Computed values

[LDA] Li in No. 229, -0.8% isotropic strain within the (001) plane: volume = 18.8 A^3/atom [expt.: unstrained Li (Im-3m): volume 21.61 Å³/atom (293 K, diffraction)]
[PBE] Nb2TaCN2 in No. 187: volume = 11.1 A^3/atom
[GFN1-xTB (tight binding)] rock-salt TiC, at p = 6 GPa: volume = 9.6 A^3/atom [expt.: TiC (Fm-3m) at ambient pressure: volume 10.13 Å³/atom (diffraction)]
[PET-OMat-S (machine-learned potential)] T2-MgAl2C2 in P-3m1, +1.6% biaxial strain in the (11-20) plane: volume = 11.8 A^3/atom [expt.: unstrained MgAl2C2 (P-3m1): volume 11.49 Å³/atom (298 K, diffraction)]